Simulation summary

## hexagonal Be2Zr in P6/mmm
PBEsol results
calculated density: 4.54 g/cm3
density of states at the Fermi level: 0.62 per eV per atom
measured: density 4.429 g/cm³ (X-ray density)

## orthorhombic InBaCsTe3 in Cmcm, compare: mixture
PBE results
volume per atom (PBE): 47.53 Å³ per atom
PBE formation energy: -1.079 eV atom⁻¹

## tetragonal Pt2YbSi2 in I4/mmm
r²SCAN results
calculated density: 12.04 g/cm3
energy above the convex hull of competing phases: 60 meV per atom
cohesive energy: 5.57 eV atom⁻¹
density of states at the Fermi level: 0.79 per eV per atom

## InP on GaInAs2 at +0% strain, cation first
PBEsol results
magnitude of the barrier-layer strain εb: 0.0766 %

## orthorhombic HfMgSrO4 in Pmc21
r²SCAN results
V/N: 12 Å³ per atom

## monoclinic Zn6Cd4Ba5O15 in C2/m
HSE06 results
calculated minimum vertical gap between the valence and conduction bands: 2.78 eV

## GaAs grown at 800 °C (anion share 0.6) with Be at a doping level of 10^17.8 cm⁻³
Our DFT code (r2SCAN) results
log10 of the p-type carrier density in 1/cm³: 17.75
log10 of the compensating charge density in e/cm³: 12.58
log₁₀ solid solubility (cm⁻³): 20.68
chemical potential excess over saturation: -1.28 eV

## cubic PbAu2Pa in Fm-3m
PBE results
formation enthalpy: -0.3 eV atom⁻¹

## monoclinic AuPdRa2 in P21/m
r²SCAN results
formation enthalpy: -0.6 eV atom⁻¹

## AgV2SbO8 in C2/m, N on O's site
r2SCAN, against HSE06's band edges results
acceptor transition level relative to the valence band maximum: 1.37 eV
depth of the defect's deepest level from the nearer band edge: 1.37 eV

## rhombohedral AlGaPSe in R-3m
optB86b-vdW results
formation enthalpy: -0.6 eV atom⁻¹

## cubic TiSr2GeO6 in Fm-3m
evGW0 results
calculated band gap: 5.3 eV

## NaLuO2 in R-3m
r²SCAN results
r2SCAN electronic dielectric constant: 3.42

## NbN on nitride planes Al·Al·Al·Al·Al·Al·Al·In·Al·Al·Al·Al on GaN at −0.3% strain, In in channel plane 2
Our DFT code (PBE) results
remark: planes in order from the GaN
sheet electron density: 14.2 10¹²/cm²
lowest buckling distance among the nitride planes: 0.58 Å
two-dimensional electron gas (2DEG) depth: 3.86 Å
subband splitting energy: 0.773 eV

## hexagonal Ir3ErB2 in P6/mmm
r²SCAN results
calculated density: 16.00 g/cm3
energy above the convex hull of competing phases: 4 meV per atom
density of states at the Fermi level: 0.30 per eV per atom
measured: Ir3ErB2 (C2/m): density 16.16 g/cm³ (calculated from unit cell, X-ray diffraction)

## rhombohedral PdBa4Li3P2 in R3m
r²SCAN results
total magnetic moment per atom: 0.1 μB per atom

## orthorhombic AlLiSiO4 in I212121
r²SCAN results
calculated band gap: 5.8 eV

## rhombohedral Ni5S8 in R-3m
PBE results
V/N: 16 Å³ per atom

## cubic Pb3Ba(110) in Pm-3m
r2SCAN+rVV10 results
workfunction: 3.3 eV

## tetragonal ZrSc in P4/mmm
r²SCAN results
calculated density: 4.76 g/cm3
energy above the convex hull of competing phases: 71 meV per atom
cohesive energy: 4.80 eV atom⁻¹
density of states at the Fermi level: 0.89 per eV per atom

## GaP with C doping at a level of 10^17 cm⁻³ (growth conditions: 900 °C, anion share 0)
VASP (PBEsol) results
log10 of the p-type carrier density in 1/cm³: 16.98
acceptor ionization energy EA: 0.0392 eV
chemical potential excess over saturation: 0.203 eV

## rhombohedral ThAcN2 in R-3m
PBE results
calculated density: 10.63 g/cm3
energy above the convex hull of competing phases: -42 meV per atom
cohesive energy: 6.48 eV atom⁻¹
density of states at the Fermi level: 0.34 per eV per atom

## CsCl-type BiTh(110)
PBE results
surface energy σ: 0.7 J m⁻²

## tetragonal Cu2LaSi2 in I4/mmm
r²SCAN results
calculated density: 6.29 g/cm3
energy above the convex hull of competing phases: -60 meV per atom
cohesive energy: 4.83 eV atom⁻¹
density of states at the Fermi level: 0.28 per eV per atom

## Na3HoCl6 in P21/c
r2SCAN+rVV10 results
calculated density: 3.09 g/cm3
energy above the convex hull of competing phases: 2 meV per atom

## BaUO4 in R-3m
r2SCAN+rVV10 results
V/N: 15 Å³ per atom

## rhombohedral ZrCl in R-3m
r2SCAN+rVV10 results
V/N: 23 Å³ per atom
measured: volume 22.37 Å³/atom (diffraction)

## Li2Nb2Rh3 in I4/mmm
r2SCAN+rVV10 results
total magnetic moment per atom: 0.0 μB per atom

## tetragonal MgBa2Si2O7 in P-421m
r²SCAN results
calculated density: 4.24 g/cm3
energy above the convex hull of competing phases: -18 meV per atom
cohesive energy: 6.14 eV atom⁻¹
measured: MgBa2Si2O7 (phase not stated): density 4.26 g/cm³ (Eu-doped)

## ⅓ CH3 + ⅓ H + ⅓ OLi on diamond (111)
PBEsol results
energy change upon grafting: 0.919 eV per site

## Ruddlesden–Popper Ti2Sr3O7 in I4/mmm
r²SCAN results
V/N: 13 Å³ per atom
measured: volume 12.92 Å³/atom (diffraction)

## Ta2Se3 in R3m
r2SCAN+rVV10 results
V/N: 20 Å³ per atom